r²SCAN gives K₂BaIrO₅ (Immm, #71) a volume of 15.9 Å³ per atom.
rev-vdW-DF2 gives ordered In₀.₅Al₀.₅S₀.₂₅Te₀.₇₅ (P3m1, #156) a CBM effective mass of 0.12 mₑ.
LDA gives niobium gallium carbide (Nb₂GaC) (R3m, #160) an average DOS within approximately ±0.2 eV of the Fermi level of 0.378 states/eV per atom and a ⟨v_F⟩ of 4.908 10⁵ m/s.
r²SCAN predicts that Fe₂Ni₇ (P6̄2m, #189) has a net magnetic moment μ of 1.16 μB/atom.
MACE-MPA-0 (machine-learned potential) gives KScSSe (R3m, #160) a bulk modulus B_0 of 42 GPa.
r²SCAN gives ordered Hf₀.₅Zr₀.₅O₂ (Pmmn, #59) a calculated min. direct gap of 4.788 eV.
r²SCAN0 predicts that ordered CsZnSb₀.₅P₀.₅ (P6̄m2, #187) (P-6m2 order with 50% unlike pairs) has a calculated energy band gap of 1.58 eV.
PBEsol gives ordered Zr₀.₅Ti₀.₅FeIrIn (P4̄m2, #115) (on the lattice of ZrTiFe2Ir2Al2) a calculated energy band gap of 0.00 eV.
HSE06 gives zinc telluride (ZnTe) (P4₂/mnm, #136) (+3% shear strain between [110] and [001]) a calculated min. direct gap of 2.209 eV, an optical transition energy (median) of 5.358 eV, an energy relative to the unstrained structure of 1.602 meV per atom and a stress in shear of 0.561 GPa. Experiment gives unstrained ZnTe (sphalerite, F-43m) a band gap of 2.25 eV (at Γ).
HSE06+D3(BJ) gives C₆H₆O₇ (P2₁2₁2₁, #19) (at 1 GPa) a calculated min. direct gap of 6.252 eV and a harmonic mean of the directional hole effective masses of 7.102 mₑ.
r²SCAN predicts that Au₄Sn (I4/m, #87) has a unit cell dimension a of 6.707 Å, a c-axis lattice parameter of 4.138 Å, a density of 16.18 g/cc and an average nearest-neighbour interatomic distance of 2.942 Å.
r²SCAN+rVV10 predicts that CdSnO₂ (Pmm2, #25) (at 8 GPa) has a CBM effective mass of 0.28 mₑ.
PBEsol predicts that CuNi (Pmma, #51) has a volume of 10.8 Å³ per atom.
r²SCAN+D3(BJ) predicts that C₆Al₂Cl₁₀N₂S₄ (P1̄, #2) has a volume of 21.8 Å³ per atom. When C6Al2Cl10N2S4 (P-1) is measured, the volume is 22.63 Å³/atom (293 K, diffraction).
r²SCAN predicts that Sn4Se3S (C2) has a volume of 27.8 Å³ per atom.
r²SCAN+D3(BJ) predicts that C₆H₈N₂O₄S (P2₁/m, #11) has a calculated min. direct gap of 3.860 eV.
TM predicts that PtNi₃Si₂ (P6̄m2, #187) (at 3 GPa) has a volume of 11.6 Å³ per atom.
r²SCAN gives Cd2ZnSe2Te (I-4m2) a bulk modulus B_0 of 51 GPa.
RPA@PBEsol gives chromium mononitride (CrN) (I4/mmm, #139) (remark: doubtful: it includes the strain energy of another functional's geometry) a ΔE_f of -0.45 eV atom⁻¹. In experiments on CrN (Fm-3m), the formation enthalpy is -117.2 kJ/mol (298 K).
r²SCAN gives MnFe₃C₄ (Pmm2, #25) (on the lattice of MnFe3B4) (remark: doubtful: a control may not isolate what it is meant to, or may not be quite as described) a net magnetic moment μ of 0.59 μB/atom.
SCAN gives Re₃Se₂Te₄ (P3m1, #156) (remark: doubtful: it includes the strain energy of another functional's geometry) a ΔE_f of 0.16 eV atom⁻¹.
r²SCAN predicts that MgCoAl₄O₈ (F4̄3m, #216) has a harmonic mean of the directional hole effective masses of 4.187 mₑ and a highest spin magnetic moment among all atomic sites of 2.522 Bohr magnetons.
PET-OMat-S (machine-learned potential) predicts that Co₃Ge₂S₂ (R3̄m, #166) has a bulk modulus B_0 of 108 GPa.
PBEsol gives CdHfN₂ (P3m1, #156) an elastic stiffness constant C13 of 103.5 GPa, an elastic stiffness constant C33 of 347.5 GPa, an elastic stiffness constant C44 of 26.10 GPa, a Poisson's ratio (Hill) of 0.346, a longitudinal wave velocity of the polycrystalline aggregate of 5.208 km s⁻¹ and a transverse sound velocity v_t of the polycrystalline aggregate of 2.529 km s⁻¹.
PBEsol gives La₄SnAsTe₂ (P2/m, #10) (on the lattice of La4GeAsTe2) an average DOS within approximately ±0.2 eV of the Fermi level of 0.371 states/eV per atom.
HSE06+D3(BJ) gives Pt₅PdS₁₂ (C2/m, #12) (+1.6% uniaxial strain along [100], other dimensions held) a CBM effective mass of 0.35 mₑ.
HSE06 predicts that ordered Cs₂Rb₀.₅K₀.₅Bi (P6̄m2, #187) has a calculated energy band gap of 0.39 eV.
BEEF-vdW predicts that Hg₃Pb₂S₂Te₃ (Cm, #8) has a ΔE_f of -0.15 eV atom⁻¹.
rVV10 gives C31H19N3 (Cc) (-0.5% biaxial strain in the (001) plane) a volume of 9.9 Å³ per atom. In the lab, unstrained C31H19N3 (Cc) shows a volume of 10.31 Å³/atom (102 K, diffraction).
SevenNet-l3i5 (machine-learned potential) predicts that MnCoPtAl (F4̄3m, #216) (+0.5% biaxial strain in the (110) plane) has an energy relative to the unstrained structure of 0.417 meV per atom and a mean in-plane stress (negative in compression) of 0.961 GPa.
PBEsol+DMFT gives 1T-niobium diselenide (P3̄m1, #164) a largest long-lived d-shell local moment in the paramagnetic state of 0.166 Bohr magnetons, a largest instantaneous d-electron local moment of 1.706 Bohr magnetons and a quasiparticle mass enhancement 1/Z of 1.121.
r²SCAN gives BaAgBiS₃ (P2₁/m, #11) a CBM effective mass of 0.40 mₑ.